- TiO2 (anatase, 8 f.u.) with P on 1 of the Ti sites and N on 1 of the O sites, lowest in energy of the arrangements tried, cell shape and volume relaxed, space group P1: r2SCAN+rVV10 (remark: not checked against measurements) min(a, b, c) 3.698 angstrom, median of the lattice constants a, b and c 3.831 angstrom, largest unit cell length 9.681 angstrom, formula-unit volume 34.29 Å³, maximum atomic displacement from ideal positions 0.63 angstrom
- α-cristobalite SiO2(101) with 4.9 single Si-OH groups per nm², reaction O-SiH3* + H2O2 → O-SiH2(OOH)* + H2 (co-reactant's ligand exchange; following O-H* + SiH3(NiPr2) → O-SiH3* + HNiPr2; the grafted Si is bonded to one O of the surface), slab model with a 1.63 nm² lateral cell: rev-vdW-DF2//r2SCAN+rVV10 (remark: r2SCAN+rVV10 missed its lab check on barriers; a lower path may exist) transition-state energy relative to the adsorbed state 1.20 eV, relative energy of the transition state (zero = separated reactants) 0.52 eV, energy barrier of the reverse surface reaction, from adsorbed products 1.59 eV
- dissociation of adsorbed CF3C(O)CC(O)CF(O)O into adsorbed CF3C(O)CC(O)CFO and O on Cu(111): rev-vdW-DF2 (remark: this method missed its lab check) forward activation barrier from the adsorbed reactant 0.35 eV
- one Pt atom on a free-standing octahedral (1T) TiS2 monolayer missing one S atom from its upper face: HSE06+rVV10 on r2SCAN+rVV10 geometries (remark: not checked against measurements) energy barrier for penetration through the sheet from above, measured from the landing site 2.06 eV, penetration barrier from below, relative to the landing site 1.46 eV
- hydrogenated amorphous silicon carbide (SiC:H) with 42% H: r2SCAN+rVV10 (remark: the glass is a bond-switching model) specific mass 1.98 g/cm³
- Zr5Al4 (space group #193): optB88-vdW//rev-vdW-DF2 formation enthalpy -0.4 eV per atom; vs measured: formation enthalpy = -468 kJ/mol (Knudsen effusion)
- Rh(acac)3* → Rh(acac)2* + acac* on H-precovered Rh(111) (5.1 H/nm²), 1.57 nm² cell, acac: acetylacetonate: RPBE//rev-vdW-DF2 (remark: any barrier to entering the layer is left out; DFT didn't follow the whole path) apparent activation energy relative to the gas-phase reactant 2.71 eV
- hydroxylated α-Al2O3(0001), with 15.3 bridging OH per nm², band of the Mo-F stretch of F bonded to Mo (mixed with the bend of OH bonded to two Al; the lower in wavenumber of 2 such; one mode per cell) at the reacting site after the step O-H* + MoF6 → O-MoF5* + HF, 1.4 nm² cell: DFT (PBEsol) (remark: not checked against measurements; the product may have lower forms; less sure, as it couples to atoms that were held; rough, from few k-points) integrated IR absorption intensity per cell, summed over both in-plane polarisations 70 km/mol
- bare TiN(100), C atom (bonded to 2 C, and to Ti of the surface; one of 2 alike) of intact adsorbed 3-hexyne, coverage 0.86 per nm²: r2SCAN ΔSCF on r2SCAN+rVV10 geometries (remark: not checked against measurements; a bond of the surface opens) core-level C 1s binding-energy shift (relative to C bonded to 2 C in gaseous hexyne, after adding the adsorbate-free surface's work function) -3.94 eV, initial-state part of the C 1s shift (relative to C bonded to 2 C in gaseous hexyne, after adding the adsorbate-free surface's work function) -0.94 eV, final-state (screening) part of the C 1s shift (relative to C bonded to 2 C in gaseous hexyne, after adding the adsorbate-free surface's work function) -3.00 eV
- clean amorphous InGaZnO4 with adsorbed F2, coverage 0.86 per nm², reacted: split into F (on Ga and Zn) and F (on Zn), 1 F-F bond opened: RPBE-D3//r2SCAN+rVV10 (remark: not checked against measurements; one small patch, and a learned potential made the glass; other products may be lower) reactive adsorption energy from the gas (negative if exothermic) -3.89 eV
- clean Ru(0001) surface, reaction Hf(MeCp)2Me(OMe) → C14H19HfO* + H* (by C-H scission; Hf(MeCp)2Me(OMe) = methoxo(methyl)bis(methylcyclopentadienyl)hafnium) at a full inhibitor layer of (dimethylamino)trimethylsilane (bound by SiMe3(NMe2) → SiC5H14N* + ½ H2; 1.9 per nm²), less one molecule per cell,, 1.57 nm² of surface per supercell: r2SCAN+rVV10 (remark: an unconfirmed saddle; other bonds change too; the inhibitors move aside, over an unknown barrier) d_TS(C–H), reacting atoms 1.44 angstrom, d_TS(H–Ru), reacting atoms 1.66 angstrom, d_TS(C–Ru), reacting atoms 2.08 angstrom
- splitting of chemisorbed SiI2CH2CHCH2 into adsorbed SiICH2CHCH2 and an iodine adatom on Si-terminated CoSi2(111): r2SCAN+rVV10//rev-vdW-DF2 (remark: not checked against measurements) energy of reaction with all species adsorbed separately -0.32 eV
- hydroxylated monoclinic HfO2(-111), with 2.3 terminal OH and 2.3 bridging OH per nm², N atom (bonded to 2 C and Hf; accepting an H bond from O; one of 2 alike) of intact adsorbed HfCp(NMe2)3, coverage 0.76 per nm²: PBEsol ΔSCF on r2SCAN+rVV10 geometries (remark: its lab check passed, but had no case like this) N 1s binding energy (referenced to the vacuum level of the adsorbate-free surface, calibrated to one measured line) 403.29 eV
- Si(100)-(2×1), with one H on each dimer atom, etch step (*Si)2(*SiH)SiH + NF2(g) → (*Si)2(*SiH)Si• + NHF2(g) (NF2• taking H), 1.18 nm² cell: HSE06-D3(BJ)//r2SCAN+rVV10 (remark: its k-points omit Γ, so the gap may be too wide) calculated HOMO–LUMO gap of the thin slab before the step, including surface states 2.12 eV, pre-reaction highest occupied energy level of the slab with respect to vacuum -5.50 eV, slab LUMO energy vs. vacuum before the reaction step -3.38 eV, calculated electronic band gap of the thin slab in the transition structure, with surface states included 1.46 eV, calculated thin-slab band gap including surface states after the reaction step and removal of any gaseous product 1.47 eV, vacuum-aligned highest occupied level of the product slab, free of gaseous products -5.28 eV
- extra Cu atom in amorphous SiO2 with one OH group per six Si, defect charge 0, ensemble average over cells: r2SCAN meta-GGA (remark: the glass is a bond-switching model) Q_Bader(Cu) at the saddle point of the migration path 0.71 e, total magnetic moment at the transition state of migration 1 Bohr magnetons, NN distance of Cu (migration transition state, TS) 1.49 angstrom, E_strain of the glass (transition state of migration) 5.07 eV
- reaction GaBr3(C2H4)(g) + e⁻ → GaBr3⁻(g) + C2H4(g): PBE0-D3(BJ)//ωB97X-D3(BJ) (remark: not checked against measurements) 0 K thermochemical limit for the reaction -1.62 eV